DFT results

According to r²SCAN+SOC, LaLiSTe [R-3m] (+1.5% biaxial strain in the (10-10) plane, other dimensions held) has an E_strain of 3.687 meV atom⁻¹ and a mean in-plane normal stress in the tension-positive convention of 1.364 GPa.
At the GGA-PBEsol level, tetragonal Pt2AuCu [P4/mmm, no. 123] shows an average DOS within approximately ±0.2 eV of the Fermi level of 0.952 states/eV per atom, an average band velocity magnitude at E_F of 4.097 10⁵ m/s, a VRH shear modulus G of 52.20 GPa, an isotropic Young's modulus in the Voigt–Reuss–Hill (VRH) scheme of 145.4 GPa, a C11 of 319.9 GPa and a C12 of 179.2 GPa.
According to OFR2, La2PdGa [Amm2] (remark: doubtful: it relaxed to a cell whose proportions differ from the given one's by over 8%) has an average DOS within approximately ±0.2 eV of the Fermi level of 1.093 states/eV per atom and an average band velocity magnitude at E_F of 2.316 10⁵ m/s.
At the r²SCAN+rVV10 level, Ge2As2Te5 [P-3m1] (-1.5% uniaxial strain along [11-20]) shows a cell volume per atom of 27.3 Å³ per atom.
Experiment gives SrTiO3 (Pm-3m) a refractive index of 2.49 (average index). According to HSE06+BSE, rhombohedral SrTiO3 [R-3c, no. 167] has an E_b^exc of the direct-exciton ground state of 0.428 eV and a BSE refractive index at 589 nm of 2.524.
According to GGA-PBEsol, cubic Ba2MgCrO6 [Fm-3m, no. 225] (remark: doubtful) has a directionally averaged hole effective mass (harmonic mean) of 2.167 m₀.
In experiments on unstrained EuMn2P2 (trigonal CaAl2Si2-type, P-3m1), the band gap is 0.68 eV (single crystal, 300 K, FTIR transmission). At the GGA-PBEsol level, trigonal EuMn2P2 [P-3m1, no. 164] (on the lattice of EuMn2As2) shows a computed band gap of 0.00 eV.
At the r²SCAN+SOC level, orthorhombic TaVNi6 [Cmmm, no. 65] shows a computed band gap of 0.00 eV.
At the GGA-PBEsol level, orthorhombic ordered Cd0.5Zn0.5O [Pmn21, no. 31] shows a lowest q = 0 optical phonon frequency ν_opt (minus sign if imaginary) of 57.82 cm⁻¹, a lattice thermal conductivity at 300 K, averaged over x, y and z of 9.013 W/m·K and an average lattice thermal conductivity of the isotopically pure crystal at 300 K of 9.319 W/m·K.
According to GGA-PBEsol, GaAl3PSb3 [Cm] has a longitudinal sound speed in the polycrystalline material of 4.900 km/s, a v_t (polycrystal) of 2.761 km/s and a Θ_D (elastic) of 306.3 K.
According to GGA-PBEsol, monoclinic MgZn4Se3Te2 [Cm, no. 8] (-1% biaxial strain in the (001) plane) (remark: doubtful) has a mean electronic dielectric constant ε_∞ of 7.457 and a zero-frequency electronic refractive index (directional average) of 2.731.
When unstrained AgCNS (C2/c) is measured, the density is 3.746 g/cm³. At the r2SCAN meta-GGA level, rhombohedral AgCNS [R3m, no. 160] (+1.5% uniaxial strain along [1-100]) shows a lattice constant a of 4.285 angstrom, a length of lattice vector c of 17.41 angstrom, a volumetric mass density of 3.027 g/cm³, a mean NN distance of 1.545 angstrom, a shortest S nearest-neighbour distance of 1.656 angstrom and a first-shell S bond distance (max.) of 1.656 angstrom.
At the GGA-PBEsol level, CsRbMg2Sb2 [P4mm] shows a cell volume per atom of 34.5 Å³ per atom.
According to r2SCAN meta-GGA, monoclinic MgZn2Hg3Se4Te2 [Cm, no. 8] has a directionally averaged hole effective mass (harmonic mean) of 0.194 m₀, a highest Γ-point phonon frequency of the simulation cell of 270.3 cm⁻¹ and a ΔE_mix vs. P31m MgZn5Se4Te2 and P31m MgHg5Se4Te2 of -1.065 meV atom⁻¹.
According to DD-r²SCANH+SOC, tetragonal ordered Ga0.75Al0.25P [P-4m2, no. 115] has a computed band gap of 2.40 eV.
According to r2SCAN meta-GGA, cubic LiKHgTe [F-43m, no. 216] has a formation energy per atom of -0.74 eV/atom.